{"formula": "Co3Al4", "sg": "I4/mmm", "case": "-0.75% biaxial strain in the (001) plane", "xc": "rVV10", "average volume per atom [Å³ per atom]": 13}
{"formula": "orthorhombic Ru2PdNi3GeSi2", "sg": "Amm2", "case": "Amm2 atomic arrangement with 67% mixed pairs", "xc": "r²SCAN", "average volume per atom [Å³ per atom]": 12}
{"formula": "TaWMo2Co12", "sg": "P-6m2", "xc": "EAM (force field)", "average volume per atom [Å³ per atom]": 12}
{"formula": "rhombohedral CsBiSSe", "sg": "R3m", "case": "+0.8% biaxial strain parallel to (0001)", "xc": "TASK", "harmonic average of the effective mass of holes over crystal directions [mₑ]": 1.052}
{"formula": "VSn", "sg": "I4/mmm", "xc": "OFR2", "density of states within about 0.2 eV of the Fermi energy [states/eV per atom]": 0.800, "avg. Fermi velocity vF [10⁵ m/s]": 2.953}
{"formula": "orthorhombic C4H10N2O4", "sg": "P212121", "xc": "DD-r2SCANH", "theoretical minimum vertical band gap [eV]": 9.228, "experiment": "optical gap = 5.1 eV (single crystal, UV-vis absorbance and diffuse reflectance edge)"}
{"formula": "tetragonal Zn2CrSe4", "sg": "P-42m", "xc": "rev-vdW-DF2", "formation energy from the elements [eV/atom]": -0.4}
{"formula": "orthorhombic Cu2HgSiS4", "sg": "Pmn21", "xc": "HSE06", "theoretical minimum vertical band gap [eV]": 1.671}
{"formula": "tetragonal Mn3Co4Si", "sg": "P4/mmm", "xc": "SOGGA", "net magnetic moment μ [μ_B/atom]": 1.6}
{"formula": "monoclinic Y4N2STe2", "sg": "C2/m", "case": "under uniaxial strain of -1.6% in the [001] direction", "xc": "GGA-PBEsol", "strain energy [meV/atom]": 0.560, "uniaxial stress σ (positive in tension) [GPa]": -0.327}
{"formula": "tetragonal Co3PtNi4", "sg": "P4/mmm", "xc": "MACE-MPA-0 (machine-learned potential)", "C44 [GPa]": 131.1, "νH": 0.294, "longitudinal sound velocity vl (polycrystalline) [km s⁻¹]": 5.834, "aggregate shear-wave velocity VS [km s⁻¹]": 3.152, "θD from elastic constants [K]": 461.3}
{"formula": "rock-salt SnAs", "xc": "LDA", "remark": "without LO-TO splitting", "highest optical phonon frequency at Γ [1/cm]": 97}
{"formula": "tetragonal CdGa2GeAs4", "sg": "I-42m", "xc": "HSE06", "theoretical energy band gap [eV]": 0.8}
{"formula": "Sr3Al2O6", "sg": "I4/mmm", "case": "+1.2% biaxial strain in the (100) plane", "xc": "PBEsol+D3(BJ)", "theoretical minimum vertical band gap [eV]": 2.030, "experiment": "unstrained Sr3Al2O6 (Pa-3): band gap = 6.3 eV"}
{"formula": "rhombohedral LaGaO3", "sg": "R-3c", "xc": "MACE-MPA-0 (machine-learned potential)", "formation energy from the elements [eV/atom]": -2.8}
{"formula": "monoclinic Pd2Pt2Ni7", "sg": "C2/m", "xc": "GGA-PBEsol", "formation energy from the elements [eV/atom]": 0.0}
{"formula": "cubic BaSrLaFeO6", "sg": "F-43m", "xc": "r²SCAN", "remark": "not the ground state", "largest on-site spin moment [μ_B]": 2.658}
{"formula": "hexagonal UFe6Ge6", "sg": "P6/mmm", "xc": "r²SCAN", "remark": "doubtful", "average volume per atom [Å³ per atom]": 14}
{"formula": "orthorhombic Cu2GaAlSe4", "sg": "Ama2", "xc": "r²SCAN", "average volume per atom [Å³ per atom]": 22}
{"formula": "tetragonal ZrHf2N", "sg": "P4/nmm", "xc": "LDA", "remark": "doubtful: it includes the strain energy of another functional's geometry", "formation energy from the elements [eV/atom]": -1.1}
{"formula": "monoclinic C7H9N", "sg": "C2/c", "xc": "r2SCAN+D3(BJ)", "remark": "doubtful: two programs disagree under rVV10", "average volume per atom [Å³ per atom]": 9, "experiment": "volume = 9.41 Å³/atom (150 K, diffraction)"}
{"formula": "cubic MnHg3Se4", "sg": "P-43m", "case": "spin-restricted", "xc": "MS-PBEl", "density of states within about 0.4 eV of the Fermi energy [states/eV per atom]": 0.470, "ΔE vs. FM start [meV per Mn atom]": 2185}
{"formula": "tetragonal Sc2ZrAs3", "sg": "I4/mmm", "xc": "SCAN+rVV10", "formation energy from the elements [eV/atom]": -1.5}
{"formula": "tetragonal Ba2Al2O5", "sg": "P4/mmm", "case": "pressurized to 5 GPa", "xc": "PBE0", "theoretical energy band gap [eV]": 3.4}
{"formula": "orthorhombic WMoPt2", "sg": "Cmmm", "xc": "rSCAN", "formation energy from the elements [eV/atom]": -0.2}
{"formula": "tetragonal TaNi6Cd", "sg": "P4/mmm", "xc": "PET-OMat-S (machine-learned potential)", "lowest zone-center optical phonon frequency (negative if imaginary) [1/cm]": 102.4}
{"formula": "hexagonal WC", "case": "under uniaxial strain of +2.4% in the [1-100] direction", "xc": "r²SCAN", "unit cell dimension a [angstrom]": 2.960, "lattice constant c [angstrom]": 2.828, "density ρ [g/cm^3]": 15.39, "average nearest-neighbour interatomic distance [angstrom]": 2.201, "shortest W–neighbor distance in the first coordination shell [angstrom]": 2.201, "maximum first-shell bond length around tungsten [angstrom]": 2.222, "experiment": "unstrained WC (P-6m2): density = 15.63 g/cm³ (given as specific gravity); unstrained WC (hexagonal, P-6m2): a = 2.9, c = 2.83 Å"}
{"formula": "Zn2Hg2SSe3", "sg": "R3m", "xc": "GGA-PBEsol", "G_VRH [GPa]": 19.63, "Hill-averaged Young's modulus [GPa]": 53.03, "C11 [GPa]": 87.84, "C12 [GPa]": 43.57, "C13 [GPa]": 41.31, "C33 [GPa]": 105.6}
{"formula": "TaIr2", "sg": "Fd-3m", "xc": "MACE-MPA-0 (machine-learned potential)", "average volume per atom [Å³ per atom]": 16}
{"formula": "hexagonal Co6BSiGe", "sg": "P-6", "case": "magnetic ordering: ferromagnetic", "xc": "r²SCAN", "net magnetic moment μ [μ_B/atom]": 0.8}
{"formula": "trigonal TaOsAgO6", "sg": "P312", "xc": "GGA-PBEsol", "density of states within about 0.2 eV of the Fermi energy [states/eV per atom]": 0.448, "DOS spin polarization near EF [%]": 31.64, "largest on-site spin moment [μ_B]": 1.229}
{"formula": "Cu2InAlO4", "sg": "P2/m", "xc": "GW (G₀W₀@PBE)", "theoretical energy band gap [eV]": 2.3}